Calculated properties

Within r²SCAN+rVV10, C11H16NO5P (space group P21) is found to have a bulk modulus B of 17 GPa.
Ti4GaSnC2 (space group P-6m2) was studied in r²SCAN, where its bulk modulus B equals 149 GPa.
Ca$_6$PdZn$_5$ (space group Cmmm, No. 65) was studied in r²SCAN, where its bulk modulus B equals 40 GPa.
ZnVSi$_2$O$_6$ (space group C2/c, No. 15) was studied in r²SCAN+U, where its bulk modulus B equals 107 GPa.
Within r²SCAN, IrIn3 (space group P42/mnm) is found to have a bulk modulus B of 96 GPa.
Within r²SCAN, cubic KClO4 (space group F-43m) is found to have a bulk modulus B of 18 GPa. Experimentally, KClO4 (orthorhombic, Pnma) has a bulk modulus of 20.7 GPa (powder, high-pressure EDXRD).
Within r²SCAN+rVV10, C4H6CuO6 (space group P21/c) is found to have a bulk modulus B of 18 GPa.
SrMgGa$_3$ (space group I-4m2, No. 119) was studied in r²SCAN, where its bulk modulus B equals 52 GPa.